First-principles data

According to DFT-r2SCAN, Ca1 Cu2 Mg2 Sn2 (R-3m, #166) has a 3d-projected local density of states at the Fermi level per eV per calcium atom of 0.31, a 3d-projected local density of states at the Fermi level per eV per copper atom of 0.052, a 5s-projected local density of states at the Fermi level per eV per tin atom of 0.007 and a 5p-projected local density of states at the Fermi level per eV per tin atom of 0.26. According to DFT-r2SCAN, In5 Si1 Sr5 (P-6m2, #187) has an imaginary part of the dielectric constant due to interband transitions at 0.5 eV of 21, an imaginary part of the dielectric constant due to interband transitions at 0.75 eV of 21, an imaginary part of the dielectric constant due to interband transitions at 1 eV of 33, an imaginary part of the dielectric constant due to interband transitions at 1.25 eV of 39, an imaginary part of the dielectric constant due to interband transitions at 1.5 eV of 32 and an imaginary part of the dielectric constant due to interband transitions at 2 eV of 21. At the DFT-r2SCAN level, RbBa2PuO6 (P21/c) shows a CBM effective mass of 33.00 m_0. At the DFT-r2SCAN level, Ba2Ge5N8 (Pmn21) shows a volume of 14.5 Å^3/atom. According to DFT-r2SCAN, Ag1 F3 Mg1 (Pnma, #62) has a D_calc of 5.28 g/cm³. At the r2SCAN+rVV10 level, K2ZnSnBr6 (R3) shows a volume of 35.5 Å^3/atom. At the DFT-r2SCAN level, Au1 Ga1 Y2 (Amm2, #38) shows a reflectivity at 450 nm of 42 %, a reflectivity at 550 nm of 58 %, a reflectivity at 633 nm of 53 % and a reflectivity at 650 nm of 53 %. At the DFT-r2SCAN level, As4 S1 Sc5 (I4/m, #87) shows a B0 of 94 GPa. According to DFT-r2SCAN, Sc2NiAg (Fm-3m) (remark: metallic, and in good metals electrons carry most of the heat) has a B/G of 3.07, a longitudinal elastic wave velocity (vl) of 4.94 km s⁻¹, a transverse sound velocity of 2.36 km s⁻¹, a mean sound speed of 2.65 km s⁻¹, a TD of 302 K and a lower limit of lattice thermal conductivity of 0.79 W/(m·K). At the r2SCAN+U level, Mn1 O8 V3 (Cm, #8) shows a manganese site moment of 3.47 μ_B. At the DFT-HSE06 level, K2 O2 Pd1 (Immm, #71) shows a computed Eg of 3.31 eV. According to r2SCAN+rVV10, Te1 Zn1 (P42/mnm, #136) has a volume of 29.6 Å^3/atom. Experiment gives Te1 Zn1 (F-43m) a volume of 28.08 Å³/atom (diffraction). At the DFT-r2SCAN level, Ge2 Mn1 Rh3 (P63/mmc, #194) shows a mean atoms-in-molecules (AIM) basin volume for Mn of 11.4 Å³, a mean atoms-in-molecules (AIM) basin volume for Rh of 16.3 Å³ and a mean atoms-in-molecules (AIM) basin volume for Ge of 13.5 Å³. At the r2SCAN+rVV10 level, Mn1 Se4 Y2 (Fd-3m, #227) shows an E(VB) − E(VB−1) in the spin channel of the valence-band maximum of 0.00 eV. According to DFT-r2SCAN, Sr2AgZn4Si3 (P-4m2) has an imaginary part of the dielectric constant due to interband transitions at 3 eV of 18 and an imaginary part of the dielectric constant due to interband transitions at 5 eV of 6.6. According to DFT-r2SCAN, VFeCu (Cmcm) has a 3d-projected local density of states at the Fermi level per eV per vanadium atom of 0.70, a 3d-projected local density of states at the Fermi level per eV per iron atom of 0.56 and a 3d-projected local density of states at the Fermi level per eV per copper atom of 0.12.